| Formula | Symmetry | System | Method | Remark | Result | expt. |
|---|---|---|---|---|---|---|
| Ag4CuAu3Bi4 | I-42m | - | MACE-MPA-0 (machine-learned potential) | - | G_Hill 10.66 GPa; VRH-averaged elastic modulus E 30.16 GPa; C11 72.03 GPa; C12 41.14 GPa; C13 58.23 GPa; C33 96.06 GPa | - |
| RaCd2Sb2 | P-3m1 | with the lattice vectors of RaCd2As2 | PET-MAD-S 1.6 (machine-learned potential) | without LO-TO splitting | top zone-centre optical mode 174 1/cm | - |
| CsYSe2 | P-3m1 | - | PET-OMAD-S+D3(BJ) (machine-learned potential) | - | G_Hill 22.31 GPa; VRH-averaged elastic modulus E 56.67 GPa; C11 66.76 GPa; C12 26.45 GPa; C13 23.71 GPa; C33 90.99 GPa | - |
| Ac4N2Se3 | C2/m | - | HSE | doubtful: it relaxed to a cell whose proportions differ from the given one's by over 8% | calculated minimum direct energy gap 2.303 eV; hole effective mass mh* harmonically averaged over directions 1.163 m_e | - |
| wurtzite AlN | - | under uniaxial strain of +1% in the [0001] direction, other dimensions fixed | r²SCAN | - | softest optical mode frequency at q = 0 (negative if unstable) 247.4 1/cm | - |
| LiCuIn2Se4 | I-42m | - | PET-OMat-S (machine-learned potential) | - | C44 24.55 GPa; max. Γ phonon freq. (computed cell) 340.7 1/cm; VRH Poisson's ratio 0.309; polycrystalline longitudinal elastic wave velocity vl 3.645 km s⁻¹; aggregate shear-wave velocity VS 1.917 km s⁻¹; Debye temperature ΘD from the average sound velocity 215.3 K | - |
| HfTiMo2Si4 | Pm | - | GGA-PBEsol | without LO-TO splitting | top zone-centre optical mode 445 1/cm | - |
| NaIO3 | R3m | - | SevenNet-0+D3(BJ) (machine-learned potential) | - | mean atomic volume 16.9 Å³ per atom | NaIO3 (Pna21): volume 14.94 Å³/atom (diffraction) |
| PdGe | P2_13 | at 10 gigapascals | HSE | - | mean atomic volume 14.7 Å³ per atom | PdGe (Pnma) at ambient pressure: volume 15.75 Å³/atom (diffraction) |
| Rb4MgP2 | R-3m | - | SevenNet-0 (machine-learned potential) | - | C44 5.01 GPa; VRH Poisson's ratio 0.325; polycrystalline longitudinal elastic wave velocity vl 2.885 km s⁻¹; aggregate shear-wave velocity VS 1.469 km s⁻¹; Debye temperature ΘD from the average sound velocity 140.6 K | - |
| Na2NiZnO4 | P2/m | +2.4% uniaxial deformation along [100] | PET-MAD-S 1.6 (machine-learned potential) | - | softest optical mode frequency at q = 0 (negative if unstable) 121.5 1/cm | - |
| double perovskite LiLa2NbO6 | - | biaxial ε∥ = -1%, (001) plane | GGA-PBEsol | - | mean atomic volume 12.5 Å³ per atom | - |
| GdIr3Pt2 | P6/mmm | - | DFT-LDA | - | total magnetic moment per atom 1.14 μB/atom | - |
| Pt2SeS | Fmmm | -0.75% uniaxial deformation along [100] | r²SCAN | without LO-TO splitting | top zone-centre optical mode 398 1/cm | - |
| BiSbGeO5 | Cm | +2.4% uniaxial strain along [001] | BEEF-vdW | - | mean atomic volume 15.6 Å³ per atom | - |
| Sr2AsCl | R-3m | +2% biaxial strain in the (0001) plane | r²SCAN | - | unit-cell parameter a 4.603 Å; lattice parameter c 20.89 Å; mass density 3.712 g/cm^3; mean distance to the closest neighbouring atom 3.131 Å; min. Sr–1NN distance 3.081 Å; longest Sr–neighbour distance in the first coordination sphere 3.280 Å | - |